Simulation summary

1. CaCuAl4Ge2 (R-3m), on the lattice of CaAuAl4Ge2: r2SCAN (remark: without LO-TO splitting) ω_max(Γ) 298 cm^-1
2. GeBiTe2Se (C2, monoclinic), +0.5% biaxial strain parallel to (001): LDA E_strain 0.304 meV per atom, average in-plane stress (σ_xx + σ_yy)/2 (tensile > 0) 0.341 GPa
3. CdBeSSe (Pmc21, orthorhombic): PBEsol mean electronic dielectric constant ε_∞ 6.417, orientationally averaged refractive index in the long-wavelength limit 2.533
4. magnesium tantalate (MgTa2O6) (P42/mnm, tetragonal), -0.8% strain applied along the [110] axis: MACE-MPA-0+D3(BJ) (machine-learned potential) V/N 11.5 Å3/atom [experiment: unstrained MgTa2O6 (P42/mnm): volume 11.38 Å³/atom (diffraction)]
5. Zn2BeCdS4 (P3m1, trigonal), +6.75% shear, axes [1-100] and [0001]: r2SCAN lowest optical-branch frequency at the BZ center (negative for an imaginary mode) 42.27 cm^-1, mean electronic dielectric constant ε_∞ 5.351, orientationally averaged refractive index in the long-wavelength limit 2.313
6. WTaSe3Te (P3m1, trigonal), +4.5% shear, axes [0001] and [1-100]: LDA electronic density of states near the Fermi level (within about 0.2 eV) 0.678 states/eV per atom, E_strain 1.541 meV per atom, shear stress τ 0.374 GPa
7. CaZrPt2 (P4/mmm): HSEsol theoretical electronic band gap 0.00 eV
8. TlAgSe2 (R-3m, rhombohedral): r2SCAN (remark: without LO-TO splitting) ω_max(Γ) 116 cm^-1
9. AuCs2H (R-3m, rhombohedral): PBEsol V/N 37.1 Å3/atom
10. MgZn3Zr4Bi4 (I4mm): PET-OMAD-S (machine-learned potential) formation enthalpy -0.30 eV atom⁻¹
11. Rh9Ta2Zr (P-3m1, trigonal), -2% strain applied along the [11-20] axis: HSE03 theoretical electronic band gap 0.00 eV
12. Sr3Ti2ZrO9 (P-3m1), -2.4% biaxial strain in the (0001) plane: evGW@r2SCAN theoretical electronic band gap 4.77 eV
13. Tl2WO4 (I-42m): HSE06 theoretical electronic band gap 3.42 eV
14. TeSe3O8 (Ama2, orthorhombic), -1% strain applied along the [010] axis: r2SCAN+D3(BJ) longest Se bond length in the first coordination shell 1.811 angstrom, average lateral strain 0.240 %
15. Ta2Ag4AsPO12 (P1, triclinic): SevenNet-l3i5 (machine-learned potential) polycrystalline shear modulus in the Voigt-Reuss-Hill approximation 20.06 GPa, E_VRH 53.68 GPa, highest Γ-point phonon frequency of the simulation cell 986.0 cm^-1, alloy formation enthalpy from the P-1 parent compounds Ag2TaAsO6 and Ag2TaPO6 2.942 meV per atom, VRH Poisson's ratio 0.338, longitudinal wave velocity of the polycrystalline aggregate 3.667 km/s
16. ordered Sr0.5Ba0.5O2 (C2/m, monoclinic): PBEsol electron effective mass m* 0.58 m₀